Calculated properties

compound & space group & case & functional & remark & result & lab value \\
\hline
CaGe2O5 & P-1 & +1% biaxial strain in the (100) plane & HSE & - & volume per atom 12 Å³ per atom & unstrained CaGe2O5 (P-1): volume = 11.35 Å³/atom (diffraction) \\
LaAlSe2 & P21 & constrained to the LaGaSe2 lattice & GGA-PBEsol & without LO-TO splitting & highest phonon wavenumber at q = 0 (without LO–TO splitting) 311 cm⁻¹ & - \\
ScTiNi4 & F-43m & - & PET-OMat-S (machine-learned potential) & - & heat of formation -0.4 eV/atom & - \\
Ba3V2O8 & R-3m & +0.75% uniaxial strain along [1-100] & HSE06+BSE & - & binding energy of the first direct exciton 1.963 eV; refractive index n at 589 nm with electron-hole interaction 1.998 & - \\